DFT results

bcc Pt / rSCAN / atomic volume 16 Å³ per atom; vs measured: Pt (Fm-3m): volume 15.08 Å³/atom (diffraction)
Sr2FeAs2O8 in C2/m / PBE+U / formation enthalpy -2.4 eV atom⁻¹
BaCdAsF in P4/nmm / DFT-PBEsol (remark: doubtful) / static relative permittivity 19
SiO2 in P6222, (10-10)-plane biaxial strain: -3% / BKS (force field) / atomic volume 13 Å³ per atom; vs measured: unstrained SiO2 (P6222): volume 13.23 Å³/atom (diffraction)
ordered Hf0.5Zr0.5O2 in P-4m2, uniaxially strained by +1.6% along [001] / HSE06@PBE / theoretical minimum direct band gap 6.381 eV
sodium potassium iridium fluoride (Na2KIrF6) in Fm-3m / DFT-PBEsol / theoretical energy gap 1.3 eV
Ba2BiSbO6 in C2/m / DFT-PBE / atomic volume 16 Å³ per atom; vs measured: volume 15.54 Å³/atom (diffraction)
NbMoRuCo in Pmmm / DFT-PBE / density of states within about 0.2 eV of the Fermi energy 1.110 states/eV per atom / average v_F 4.344 10⁵ m/s